{"formula": "tetragonal Ba3Zr2S4Te3", "sg": "I4mm", "case": "6 GPa", "xc": "GGA-PBE", "volume [Å³ per atom]": 28.6}
{"formula": "monoclinic osmium ruthenium antimonide OsRu3Sb8", "sg": "C2/m", "xc": "PET-OMat-S (machine-learned potential)", "volume [Å³ per atom]": 21.9}
{"formula": "orthorhombic ordered Zr0.5Hf0.5Si0.5Ge0.5", "sg": "Pmmm", "xc": "GGA-PBEsol", "volume [Å³ per atom]": 17.9}
{"formula": "TaPbSe2", "sg": "P-6m2", "xc": "GGA-PBE", "volume [Å³ per atom]": 25.0, "expt.": "volume 23.96 Å³/atom (diffraction)"}
{"formula": "A15 Mo3Ga", "sg": "Pm-3n", "case": "1.5 GPa", "xc": "LDA", "volume [Å³ per atom]": 14.6, "expt.": "Mo3Ga (Pm-3n) at ambient pressure: volume 15.06 Å³/atom (40 K, diffraction)"}
{"formula": "monoclinic sodium beryllium oxide Na2Be2O3", "sg": "P2_1/c", "xc": "CHGNet 0.3.0 (machine-learned potential)", "volume [Å³ per atom]": 9.2}
{"formula": "Sr2TiSnO6", "sg": "P4/mmm", "case": "at 2 GPa", "xc": "rigid-ion Morse (force field)", "volume [Å³ per atom]": 12.6}
{"formula": "orthorhombic indium monoarsenide (InAs)", "sg": "Immm", "xc": "PET-MAD-S 1.6 (machine-learned potential)", "volume [Å³ per atom]": 23.0, "expt.": "InAs (F-43m): volume 27.79 Å³/atom (diffraction)"}